Crystal; Symmetry; measured; Functional; Volume [Å³ per atom]
NaNbO3; R-3; NaNbO3 (Pbcm): volume = 11.92 Å³/atom (diffraction); r2SCANh; 12.9
orthorhombic BaSi2; -; volume = 29.03 Å³/atom (diffraction); r²SCAN; 29.5
Bi2O3; Iba2; Bi2O3 (P-421c): volume = 16.88 Å³/atom (diffraction); HSE06; 19.0
zinc blende MgTe; -; MgTe (P63mc): volume = 33.00 Å³/atom (diffraction); r2SCAN+rVV10; 33.4
trigonal Mo4Sb6Te17; P312; -; r2SCAN+rVV10; 30.9
rhombohedral Li2Nb3N4; R-3m; -; r²SCAN; 9.9
trigonal In5SnTe6; P-3m1; -; vdW-DF-cx; 29.9
monoclinic Na2S3; C2/c; -; r2SCAN+rVV10; 21.1